CsCl-type iron monoaluminide, spin-restricted; r2SCAN; average volume per atom: 11.5 Å3/atom; vs measured: FeAl (Pm-3m): volume 12.32 Å³/atom (diffraction)
ZrTa2C2 (R-3m); r2SCAN; average volume per atom: 13.5 Å3/atom
Zr5BN4 (I4/m); r2SCAN; average volume per atom: 12.5 Å3/atom
Cu2MgSiSe3S (Cm); HSE06; average volume per atom: 21.4 Å3/atom
Ta6O (C2/m); r2SCAN; average volume per atom: 16.3 Å3/atom
pyrite-type MgTe2 (Pa-3); HSE06; average volume per atom: 29.3 Å3/atom; vs measured: volume 28.89 Å³/atom (diffraction)
TiCuIn (P63/mmc); r2SCAN; average volume per atom: 16.7 Å3/atom
K3Se2S (P-62m); r2SCAN; average volume per atom: 33.3 Å3/atom
CdAlSbS (Pmn2_1); r2SCAN; average volume per atom: 27.2 Å3/atom
ordered Na0.5Li0.5O (P6_3/mmc); r2SCANh; average volume per atom: 9.9 Å3/atom
TiFe6Ga6 (Immm); r2SCAN; average volume per atom: 13.7 Å3/atom
Ca3YTi4O12 (Im-3m); r2SCAN+rVV10; average volume per atom: 11.4 Å3/atom
Ti2S (Pnnm); r2SCAN; average volume per atom: 14.6 Å3/atom; vs measured: volume 14.72 Å³/atom (diffraction)
CuCrTeO6 (Pnn2); r2SCAN+U; average volume per atom: 10.3 Å3/atom
ZrTi3N3 (R3m); r2SCAN; average volume per atom: 11.6 Å3/atom
HfTaN (P-3m1); r2SCAN; average volume per atom: 14.3 Å3/atom
Ca2BN (Pnma); r2SCAN; average volume per atom: 17.9 Å3/atom
Rb2CuBr5 (I4mm); r2SCAN+rVV10; average volume per atom: 32.6 Å3/atom
ZrS (P4/nmm); r2SCAN; average volume per atom: 18.0 Å3/atom; vs measured: volume 19.88 Å³/atom (diffraction)
Mg2HgSeS2 (Cmc2_1); r2SCAN+rVV10; average volume per atom: 24.5 Å3/atom
Ge5Te6 (C2/m); r2SCAN; average volume per atom: 27.6 Å3/atom
Al2SnTe (I-42d); r2SCAN; average volume per atom: 30.4 Å3/atom
NiAs2O4 (P4_2/mbc); r2SCAN; average volume per atom: 13.7 Å3/atom
ScNbNi2Pb2 (R3m); r2SCAN; average volume per atom: 19.1 Å3/atom
ZnWO4 (P2/c); r2SCAN+rVV10; average volume per atom: 10.9 Å3/atom; vs measured: volume 11.03 Å³/atom (diffraction)
In4Sb2S9 (P-3c1); r2SCAN; average volume per atom: 23.5 Å3/atom
CuZnGaTe3 (Cm); r2SCAN; average volume per atom: 27.8 Å3/atom
Dy4Bi3Te (I4/mmm); r2SCAN+rVV10; average volume per atom: 30.3 Å3/atom
CaHo6Se8 (Fm-3m); r2SCAN; average volume per atom: 24.7 Å3/atom
V3S4 (C2/m); r2SCAN; average volume per atom: 16.6 Å3/atom; vs measured: volume 15.62 Å³/atom (diffraction)
Tm2C2Te (C2/m); r2SCAN+rVV10; average volume per atom: 18.6 Å3/atom
Sc3AlO6 (R-3); r2SCAN+rVV10; average volume per atom: 10.9 Å3/atom